Simulation summary

PBE run on orthorhombic ScCoSi (Pnma, no. 62) finished: lattice constant a = 6.443 Å, lattice constant b = 3.991 Å, lattice constant c = 6.834 Å; vs experiment: a = 6.401 Å (powder, Guinier X-ray diffraction, on the paper's own axes)
r²SCAN+D3(BJ) run on W3MoSe3Te5 (Pm), -0.8% uniaxial strain along [010] finished: lattice constant a = 6.188 Å, lattice constant b = 3.377 Å, lattice constant c = 13.89 Å, density = 8.732 g/cm³, mean distance to the nearest neighbour = 2.628 Å, shortest distance from Se to its first shell of neighbours = 2.506 Å
PBE run on orthorhombic Ba2TiSnO6 (Pmm2, no. 25), at 3 GPa finished: lattice constant a = 4.085 Å, lattice constant b = 8.121 Å, lattice constant c = 4.148 Å, density = 6.482 g/cm³, mean distance to the nearest neighbour = 2.145 Å, shortest distance from Sn to its first shell of neighbours = 2.043 Å
PBE run on monoclinic In3AlGaN2As3 (Cm, no. 8) finished: lattice constant a = 20.29 Å, lattice constant b = 3.878 Å, lattice constant c = 5.476 Å, density = 5.545 g/cm³, mean distance to the nearest neighbour = 2.213 Å, β of the conventional cell = 105.3 °
PBE run on monoclinic GeSi2N4 (Pm, no. 6), +1% uniaxial strain along [100] finished: lattice constant a = 7.864 Å, lattice constant b = 2.981 Å, lattice constant c = 7.809 Å, density = 3.873 g/cm³, mean distance to the nearest neighbour = 1.759 Å, shortest distance from N to its first shell of neighbours = 1.732 Å
PBE run on tetragonal NaGdGa6 (P4/mmm, no. 123), -4.5% biaxial strain in the (110) plane finished: lattice constant a = 4.286 Å, lattice constant c = 8.205 Å, density = 6.617 g/cm³, mean distance to the nearest neighbour = 2.901 Å, shortest distance from Ga to its first shell of neighbours = 2.901 Å, longest distance from Ga to its first shell of neighbours = 3.155 Å
PBE+D3(BJ) run on rhombohedral InGaSeTe (R3m, no. 160), +1% biaxial strain in the (0001) plane finished: lattice constant a = 4.089 Å, lattice constant c = 24.65 Å, density = 5.459 g/cm³, mean distance to the nearest neighbour = 2.648 Å, shortest distance from Te to its first shell of neighbours = 2.807 Å, longest distance from Te to its first shell of neighbours = 2.807 Å
PBEsol run on β-Si3N4 (P63/m) finished: lattice constant a = 7.625 Å, lattice constant c = 2.910 Å, density = 3.179 g/cm³, mean distance to the nearest neighbour = 1.736 Å, shortest distance from Si to its first shell of neighbours = 1.733 Å, longest distance from Si to its first shell of neighbours = 1.741 Å; vs experiment: a = 7.608, c = 2.91 Å (β), density 3.1 g/cm³ (β, ceramic, hot-pressed)
PBEsol run on orthorhombic Sc2In3AlN6 (Amm2, no. 38), +1.5% uniaxial strain along [010] finished: lattice constant a = 4.512 Å, lattice constant b = 4.621 Å, lattice constant c = 13.37 Å, density = 6.500 g/cm³, mean distance to the nearest neighbour = 2.161 Å, shortest distance from In to its first shell of neighbours = 2.222 Å
PBEsol run on Si3C2Ge (Imm2), -1.6% uniaxial strain along [100] finished: lattice constant a = 3.153 Å, lattice constant b = 10.21 Å, lattice constant c = 4.835 Å, density = 3.861 g/cm³, mean distance to the nearest neighbour = 1.984 Å, shortest distance from C to its first shell of neighbours = 1.908 Å
r2SCAN run on orthorhombic Ti2SiGeO8 (Imm2, no. 44), -1% biaxial strain in the (001) plane finished: lattice constant a = 6.190 Å, lattice constant b = 6.231 Å, lattice constant c = 5.837 Å, density = 4.786 g/cm³, mean distance to the nearest neighbour = 1.830 Å, shortest distance from Ge to its first shell of neighbours = 1.855 Å
LDA run on HfSSe, isolated sheet, -0.8% uniaxial strain along a shortest lattice vector finished: lattice constant a = 3.590 Å, lattice constant b = 6.264 Å, mean distance to the nearest neighbour = 2.540 Å, height between the outermost atoms = 3.196 Å, shortest distance from Se to its first shell of neighbours = 2.633 Å, longest distance from Se to its first shell of neighbours = 2.643 Å
PBEsol run on tetragonal La2NiSiO6 (P4/mmm, no. 123), at 9 GPa (remark: not the ground state) finished: lattice constant a = 3.691 Å, lattice constant c = 7.586 Å, density = 7.402 g/cm³, mean distance to the nearest neighbour = 1.946 Å, shortest distance from Ni to its first shell of neighbours = 1.845 Å, longest distance from Ni to its first shell of neighbours = 1.845 Å
PBEsol run on orthorhombic TlGaPAs (Pmm2, no. 25), -1.5% biaxial strain in the (001) plane finished: lattice constant a = 4.020 Å, lattice constant b = 4.061 Å, lattice constant c = 5.973 Å, density = 6.471 g/cm³, mean distance to the nearest neighbour = 2.452 Å, shortest distance from Tl to its first shell of neighbours = 2.577 Å
PBE run on trigonal TiSiC2 (P3m1, no. 156) finished: lattice constant a = 3.216 Å, lattice constant c = 10.60 Å, density = 3.495 g/cm³, mean distance to the nearest neighbour = 1.944 Å
PBE run on orthorhombic TaW3Si8 (Pmmm, no. 47), +1% biaxial strain in the (001) plane finished: lattice constant a = 3.272 Å, lattice constant b = 6.554 Å, lattice constant c = 7.923 Å, density = 9.354 g/cm³, mean distance to the nearest neighbour = 2.630 Å, shortest distance from W to its first shell of neighbours = 2.637 Å
PBE run on Cd4Zn2S5Te (P3m1) finished: lattice constant a = 4.166 Å, lattice constant c = 20.41 Å, density = 4.700 g/cm³, mean distance to the nearest neighbour = 2.487 Å, shortest distance from Zn to its first shell of neighbours = 2.340 Å, longest distance from Zn to its first shell of neighbours = 2.613 Å
PBEsol run on LuInGa2O6 (P-3m1) finished: lattice constant a = 3.372 Å, lattice constant c = 11.82 Å, density = 7.491 g/cm³, mean distance to the nearest neighbour = 1.988 Å
r2SCAN run on orthorhombic HfP2S6 (Fdd2, no. 43), +0.5% biaxial strain in the (001) plane finished: lattice constant a = 8.012 Å, lattice constant b = 11.48 Å, lattice constant c = 21.63 Å, density = 2.889 g/cm³, mean distance to the nearest neighbour = 2.077 Å, shortest distance from S to its first shell of neighbours = 2.013 Å
PBEsol run on rhombohedral MgGeO3 (R32, no. 155), +2.4% biaxial strain in the (0001) plane finished: lattice constant a = 5.132 Å, lattice constant c = 13.19 Å, density = 4.800 g/cm³, mean distance to the nearest neighbour = 1.953 Å, shortest distance from Mg to its first shell of neighbours = 2.011 Å, longest distance from Mg to its first shell of neighbours = 2.223 Å; vs experiment: unstrained MgGeO3 (ilmenite, R-3): density 4.97 g/cm³
PBE run on cryolite-type Na3ScCl6, -0.8% biaxial strain in the (001) plane finished: lattice constant a = 6.731 Å, lattice constant b = 7.149 Å, lattice constant c = 12.19 Å, density = 2.223 g/cm³, mean distance to the nearest neighbour = 2.593 Å, shortest distance from Cl to its first shell of neighbours = 2.485 Å
PBE+D3(BJ) run on trigonal MoSTe (P-3m1, no. 164) finished: lattice constant a = 3.319 Å, lattice constant c = 12.94 Å, density = 6.880 g/cm³, mean distance to the nearest neighbour = 2.515 Å, shortest distance from S to its first shell of neighbours = 2.419 Å, longest distance from S to its first shell of neighbours = 2.419 Å
PBE run on SiO2 (P6322), at 2 GPa finished: lattice constant a = 4.978 Å, lattice constant c = 8.609 Å, density = 2.160 g/cm³, mean distance to the nearest neighbour = 1.616 Å, shortest distance from Si to its first shell of neighbours = 1.609 Å, longest distance from Si to its first shell of neighbours = 1.623 Å; vs experiment: SiO2 (amorphous, silica glass) at ambient pressure: density 2.21 g/cm³; SiO2 (β-tridymite (intermediate), P6322) at ambient pressure: a = 5.01 Å
PBE run on MnFeNi6 (P4/mmm), -1% biaxial strain in the (001) plane finished: lattice constant a = 3.524 Å, lattice constant c = 7.186 Å, density = 8.617 g/cm³, mean distance to the nearest neighbour = 2.492 Å, shortest distance from Ni to its first shell of neighbours = 2.492 Å, longest distance from Ni to its first shell of neighbours = 2.537 Å
PBEsol run on monoclinic Fe5Ni (C2/m, no. 12), -1.2% uniaxial strain along [010] finished: lattice constant a = 8.893 Å, lattice constant b = 2.805 Å, lattice constant c = 5.608 Å, density = 8.455 g/cm³, mean distance to the nearest neighbour = 2.426 Å, shortest distance from Fe to its first shell of neighbours = 2.425 Å
PBE+D3(BJ) run on hexagonal MoNbSe4 (P-6m2, no. 187) finished: lattice constant a = 3.347 Å, lattice constant c = 12.58 Å, density = 6.870 g/cm³, mean distance to the nearest neighbour = 2.558 Å, shortest distance from Se to its first shell of neighbours = 2.539 Å, longest distance from Se to its first shell of neighbours = 2.578 Å
PBE+U run on Li4AuNiO5 (Cmcm) finished: lattice constant a = 9.219 Å, lattice constant b = 4.940 Å, lattice constant c = 10.10 Å
PBE run on tetragonal Ta2Se8I (I422, no. 97), -1.6% biaxial strain in the (001) plane finished: lattice constant a = 9.612 Å, lattice constant c = 13.00 Å, density = 6.198 g/cm³, mean distance to the nearest neighbour = 2.540 Å, shortest distance from I to its first shell of neighbours = 3.246 Å, longest distance from I to its first shell of neighbours = 3.246 Å; vs experiment: unstrained Ta2Se8I (tetragonal, I422): a = 9.531, c = 12.824 Å (X-ray diffraction)
r2SCAN run on TaP (I41md) finished: lattice constant a = 3.323 Å, lattice constant c = 11.41 Å, density = 11.17 g/cm³, mean distance to the nearest neighbour = 2.526 Å, shortest distance from Ta to its first shell of neighbours = 2.526 Å, longest distance from Ta to its first shell of neighbours = 2.535 Å; vs experiment: a = 3.318, c = 11.347 Å (body-centered tetragonal), density 11.1 g/cm³ (given as specific gravity)
PBEsol run on Hf3Ti2N5 (R-3m), +1% uniaxial strain along [0001] finished: lattice constant a = 3.107 Å, lattice constant c = 38.10 Å, density = 10.97 g/cm³, mean distance to the nearest neighbour = 2.184 Å, shortest distance from N to its first shell of neighbours = 2.156 Å, longest distance from N to its first shell of neighbours = 2.243 Å
PBE+D3(BJ) run on trigonal S (P3_121, no. 152), +2.25% biaxial strain in the (0001) plane finished: lattice constant a = 4.424 Å, lattice constant c = 4.395 Å, density = 2.144 g/cm³, mean distance to the nearest neighbour = 2.075 Å, shortest distance from S to its first shell of neighbours = 2.075 Å, longest distance from S to its first shell of neighbours = 2.075 Å; vs experiment: unstrained S (rhombic α, Fddd): density 2.07 g/cm³ (293 K)
PBEsol run on monoclinic LaLuO3 (P2_1/m, no. 11) finished: lattice constant a = 5.749 Å, lattice constant b = 3.709 Å, lattice constant c = 6.560 Å, density = 8.591 g/cm³, mean distance to the nearest neighbour = 2.220 Å, β of the conventional cell = 90.85 °